GGA-PBEsol gives Na2TlBiI3Br3 (P1) a static relative permittivity of 13.2.
HSE gives ringwoodite (Mg2SiO4) (+1% isotropic strain within the (110) plane) a theoretical smallest direct gap of 6.800 eV. Measurements on unstrained Mg2SiO4 (forsterite, Pnma) find a band gap of 8.4 eV (single crystal).
GGA-PBEsol gives GeC (R-3m) (-1.5% biaxial strain in the (10-10) plane) an E_strain of 7.790 meV atom⁻¹ and a mean in-plane normal stress in the tension-positive convention of -6.760 GPa.
r²SCAN+SOC gives SrPdAs (P63/mmc) (on the lattice of SrPdP) an electronic density of states near the Fermi level (within about 0.2 eV) of 0.499 states/eV per atom.
GGA-PBEsol predicts that VPt (P4/mmm) (remark: without LO-TO splitting) has a highest phonon wavenumber at q = 0 (without LO–TO splitting) of 230 cm^-1.
EAM (force field) predicts that chi-WCo3 (ε_[0001] = -1%, uniaxial) has a V/N of 12.1 Å^3/atom. Measurements on unstrained WCo3 (P63/mmc) find a volume of 11.69 Å³/atom (diffraction).
GGA-PBEsol predicts that SiW (P4/nmm) has a lowest zone-center optical phonon frequency (negative if imaginary) of 171.5 cm^-1, a ρab (phonon-limited, 300 K) of 15.20 μΩ·cm, a phonon-limited electrical resistivity ρc at 300 K of 15.15 μΩ·cm, a λep of 0.161 and an electronic mean free path ℓ at 300 K of 17.22 nm.
AM05 predicts that InGaAl2SbAs3 (Cm) (remark: doubtful: it includes the strain energy of another functional's geometry) has a formation energy of -0.25 eV per atom.
HLE17 gives BaCu2O2 (I4_1/amd) ([100], [001] shear strain component = +3%) a theoretical E_gap of 2.45 eV.
PET-OMAD-S (machine-learned potential) gives RbCu3SSe (P3m1) a second-order elastic constant C44 of 13.89 GPa, a ν (Hill average) of 0.255, a vL (polycrystal) of 2.698 km s⁻¹, a transverse sound velocity vt of the polycrystalline aggregate of 1.547 km s⁻¹ and a Debye temperature from elastic wave velocities of 174.1 K.
SevenNet-0 (machine-learned potential) predicts that Zn2Hg2SeS3 (P1) (lattice parameters set to Zn2Cd2SeS3 values) (remark: without LO-TO splitting) has a highest phonon wavenumber at q = 0 (without LO–TO splitting) of 302 cm^-1.
r²SCAN predicts that ScGaAlN3 (P3m1) (+0.5% uniaxial strain along [1-100]) (remark: without LO-TO splitting) has a highest phonon wavenumber at q = 0 (without LO–TO splitting) of 723 cm^-1.